Simulation summary

r2SCAN+rVV10 gives Al4SnSb2Te (I-42m) a volume of 29.6 Å³ per atom.
r2SCAN+rVV10 predicts that CaH4P2O8 (P-1) has a volume of 9.8 Å³ per atom. Measurements on CaH4P2O8 (P-1) find a volume of 10.05 Å³/atom (diffraction).
r²SCAN gives La3Dy (I4/mmm) a volume of 35.8 Å³ per atom.
r²SCAN gives Ti3N2 (Immm, #71) a volume of 11.3 Å³ per atom.
r2SCAN+rVV10 gives CuMg2AlTe4 (I-42m, #121) a volume of 30.1 Å³ per atom.
r2SCAN+rVV10 predicts that LiPd2Sb (Fm-3m, #225) has a volume of 15.6 Å³ per atom.
r2SCAN+rVV10 predicts that KNa2Sb (Fm-3m, #225) has a volume of 28.2 Å³ per atom.
r²SCAN predicts that CaBPO5 (P3121, #152) has a volume of 10.6 Å³ per atom. Experiment gives it a volume of 10.65 Å³/atom (diffraction).
r2SCAN+rVV10 predicts that ZnBe2Te3 (Imm2, #44) has a volume of 24.2 Å³ per atom.
r²SCAN predicts that Cu2SiTe2S (Cmc21, #36) has a volume of 22.8 Å³ per atom.
r²SCAN gives HfTi4Bi4 (I4/m, #87) (ISPIN = 1) a volume of 23.9 Å³ per atom.
r2SCAN+U predicts that CdNi2F6 (P-31m) has a volume of 12.4 Å³ per atom.